Computed values

| Crystal | Symmetry | System | measured | Method | Remark | Result |
|---|---|---|---|---|---|---|
| ordered Si0.5Ge0.375Sn0.125 | No. 6 | - | - | PET-OMAD-S (machine-learned potential) | - | lowest zone-center optical phonon frequency (negative if imaginary) 50.24 1/cm |
| SnInMg2Sr | No. 107 | - | - | DFT (LDA) | - | ΔHf -0.45 eV atom⁻¹ |
| CaRhO6Br | P312 | on the lattice of CaRhO6I | - | DFT (r2SCAN) | doubtful | ε∞ (isotropic average) 10.43; long-wavelength refractive index n∞ averaged over polarisation directions 3.230 |
| ordered Mg0.2Zn0.8Se | No. 119 | biaxial ε∥ = -3%, (001) plane | - | DFT-PBEsol | - | strain-induced change in total energy 9.907 meV/atom; mean in-plane stress (negative in compression) -2.364 GPa |
| In2ZnAl3 | No. 123 | - | - | DFT (r2SCAN) | - | Drude ħω_p (rms average over x, y and z) 11.22 eV; free-carrier plasma energy in the ab plane 11.39 eV; intraband plasma frequency ωp (E ∥ c) 10.88 eV; ⟨ρλ⟩ (orientational average) 6.210 10⁻¹⁶ Ω m²; ab-plane ρ × λ 6.025 10⁻¹⁶ Ω m²; bulk resistivity × MFP, c direction 6.618 10⁻¹⁶ Ω m² |
| PbRhY | No. 129 | - | - | HSE03 | - | atomic volume 23.1 A^3/atom |
| BeCsBrCl2 | No. 9 | - | - | EV93 | - | ε∞ (isotropic average) 2.537; long-wavelength refractive index n∞ averaged over polarisation directions 1.593 |
| IrRu2MnV2 | No. 139 | - | - | PET-OMat-S (machine-learned potential) | not the ground state | ΔHf -0.23 eV atom⁻¹ |
| Ga2In2Mg4SrBa | No. 38 | - | - | r2SCAN+rVV10+SOC | - | ΔHf -0.39 eV atom⁻¹ |
| BiZnBaH | No. 156 | - | - | DFT (LDA) | - | mh* (harmonic average over directions) 0.094 mₑ |
| NiAs-type CuSn | No. 194 | biaxial ε∥ = +2%, (0001) plane | unstrained CuSn (P63/mmc): volume = 19.33 Å³/atom (diffraction) | r2SCAN+SOC | - | atomic volume 19.1 A^3/atom |
| Mo5V3 | No. 123 | biaxial ε∥ = -0.5%, (001) plane | - | DFT-PBEsol | - | atomic volume 14.3 A^3/atom |
| Tl2MgO2 | No. 166 | - | - | r2SCAN+D3(BJ) | - | calculated bandgap 1.13 eV |
| Zn4SSeTe2 | No. 8 | +3% [010] uniaxial strain | - | DFT (LDA) | - | atomic volume 24.0 A^3/atom |
| WAlInO6 | No. 163 | +3% (0001) biaxial strain, out-of-plane dimension fixed | - | DFT (r2SCAN) | - | average nearest-neighbour interatomic distance 1.969 Å; d_min(Al–first shell) 1.939 Å; maximum first-shell bond length around aluminum 1.939 Å |
| Ni2Ti2GeSi | No. 160 | - | - | hybrid DFT (HSE06) | - | atomic volume 14.4 A^3/atom |
| Nb3TaCN3 | No. 99 | - | - | hybrid DFT (HSE06) | - | calculated bandgap 0.00 eV |
| AlAg2Cu | No. 139 | - | - | TM | - | mean density of states in a window of roughly ±0.2 eV centred on EF 0.288 states/eV per atom |
| Al2Y2Se | No. 166 | - | - | PET-OMat-S (machine-learned potential) | - | lowest zone-center optical phonon frequency (negative if imaginary) 116.7 1/cm |
| stannite-type HgCu2GeS4 | - | - | - | DFT-PBEsol | - | lowest zone-center optical phonon frequency (negative if imaginary) 44.63 1/cm; lattice thermal conductivity at room temperature, averaged over x, y and z 2.408 W/m-K; lattice thermal conductivity κ⊥ (normal to c) at room temperature 2.701 W/m-K; directionally averaged lattice thermal conductivity at room temperature without isotope scattering 2.428 W/m-K |
| Mo6Ta2W | No. 162 | - | - | MS1 | - | ΔHf -0.08 eV atom⁻¹ |
| TaInSe4 | No. 13 | - | - | r2SCAN+D3(BJ)-ATM | - | mean density of states in a window of roughly ±0.4 eV centred on EF 0.126 states/eV per atom |
| SrB2C2 | I4/mcm | - | - | PET-OMAD-S (machine-learned potential) | - | C44 57.02 GPa; Voigt-Reuss-Hill Poisson ratio ν_VRH 0.215; longitudinal sound speed in the polycrystalline material 8.230 km s⁻¹; transverse wave speed cT in a polycrystalline solid 4.961 km s⁻¹; Debye temperature derived from elastic moduli 721.8 K |
| Ta2Li | P21/m | at 20 GPa | - | DFT-PBEsol | - | atomic volume 14.5 A^3/atom |
| In3Al2P2Bi3 | No. 160 | with the lattice vectors of In3Al2P2Sb3 | - | MACE-MPA-0 (machine-learned potential) | - | lowest zone-center optical phonon frequency (negative if imaginary) 17.65 1/cm |
| orthorhombic SnTi3 | - | - | - | DFT-PBEsol | - | mean density of states in a window of roughly ±0.2 eV centred on EF 0.954 states/eV per atom |
| TlSnCsCl6 | No. 149 | - | - | PBEsol+D3(BJ) | - | average electron effective mass 2.18 mₑ |
| Ru2GeO | No. 160 | - | - | hybrid DFT (HSE06) | without LO-TO splitting | highest phonon wavenumber at q = 0 (without LO–TO splitting) 632 1/cm |
| LaNaTe2 | No. 166 | - | - | DFT (LDA) | - | mh* (harmonic average over directions) 0.670 mₑ |
| Hg2Mn2STe3 | No. 160 | - | - | DFT (LDA) | - | net magnetic moment μ 1.21 μB/atom |
| Zr2NS | No. 194 | - | - | DFT (r2SCAN) | - | mean density of states in a window of roughly ±0.2 eV centred on EF 0.385 states/eV per atom |
| SrTa2O6 | C2/m | - | - | DFT-PBEsol | - | lowest zone-center optical phonon frequency (negative if imaginary) 102.5 1/cm; lattice thermal conductivity at room temperature, averaged over x, y and z 6.522 W/m-K; directionally averaged lattice thermal conductivity at room temperature without isotope scattering 6.532 W/m-K |